Computed values

cubic GaN / DFT-PBEsol / calculated smallest direct gap 1.740 eV; vs experimental value: band gap 3.3 eV (zincblende, 0 K)
zinc-blende GaP, Ge_P defect, x_Ge = 6.25% / DFT-PBE / lattice constant a 5.522 Å / mean distance from the doped site to its 4 nearest neighbours 2.428 Å / change in volume per atom 0.872 %
SnSb2Te4, free-standing 2D crystal / DFT-PBEsol / electron affinity 4.30 eV
orthorhombic GeSiO4(010) [Cmmm, No. 65], film thickness 15.3 Å / rSCAN (remark: doubtful: it includes the strain energy of another functional's geometry) / surface energy 1.34 J/m2
3R-TaS2, free-standing 2D crystal, layer number N = 1 / DFT-PBE / calculated band gap 0.00 eV
AgBiO3 [R-3] / SevenNet-l3i5 (machine-learned potential) / volume 15.4 Å³/atom; vs experimental value: volume 14.81 Å³/atom (diffraction)
LaNi2Ge2 [I4/mmm], (100) surface, 8.3 Å film / AM05 / surface energy 1.51 J/m2
FeCo3PtNi3 [Pmm2] / DFT (r2SCAN) / density of states within about 0.4 eV of the Fermi level 0.893 states/eV per atom / spin polarisation near the Fermi level -69.71 % / largest spin moment on one atom 2.993 μB